We ran PBE on Ag1 Zn3 (space group P-6m2, hexagonal) (+1.2% biaxial strain parallel to (0001)) and found that its volume is 15.8 Å³ per atom.
When AuGaCl4 (space group C2/m) (on the lattice of AuAlCl4) is calculated with vdW-DF-C09, the calculated E_gap is 1.17 eV.
When wurtzite BeTe (space group P63mc) is calculated with vdW-DF-cx, the volume is 22.4 Å³ per atom.
We ran PBEsol on As1 Ga1 In1 Sb1 (space group R3m, rhombohedral) and found that its electronic density of states near the Fermi level (within about 0.2 eV) is 0.088 states/eV per atom.
When AuPO2 (space group R-3m) is calculated with PBEsol, the formation enthalpy is -0.34 eV/atom.
We ran PBEsol on Hf1 O4 S4 W3 (space group Cmmm, orthorhombic) and found that its electronic density of states near the Fermi level (within about 0.4 eV) is 0.396 states/eV per atom.
We ran PBE on C1 Hf1 Pb1 Sn1 (space group P3m1, trigonal) (lattice fixed to that of GePbCSn) and found that its average distance from each atom to its closest neighbor is 2.442 angstrom and its average distance from the Hf site to its first coordination shell is 3.052 angstrom.
We ran r2SCAN on niobium dioxide (space group I41/amd, tetragonal) (6 GPa) and found that its volume is 11.5 Å³ per atom. In the lab, NbO2 (I41/a) at ambient pressure shows a volume of 11.59 Å³/atom (diffraction).
We ran HSE06@PBE on Ba2 O6 Sr1 Te1 (space group R-3, rhombohedral) and found that its calculated E_gap is 5.21 eV.
When Ga1 In1 Sb2 (space group P3m1, trigonal) (ε_[0001] = -4.5%, uniaxial) is calculated with PET-OMAD-S+D3(BJ) (machine-learned potential), the strain energy per atom is 15.21 meV atom⁻¹ and the uniaxial stress σ (positive in tension) is -3.571 GPa.
When tetragonal lead titanate ((110) in-plane biaxial strain of +1.6%, no out-of-plane cell relaxation) is calculated with PBEsol, the calculated E_gap is 1.74 eV.
We ran BLYP on Cu1 Ni3 (space group R-3m, rhombohedral) and found that its calculated E_gap is 0.00 eV.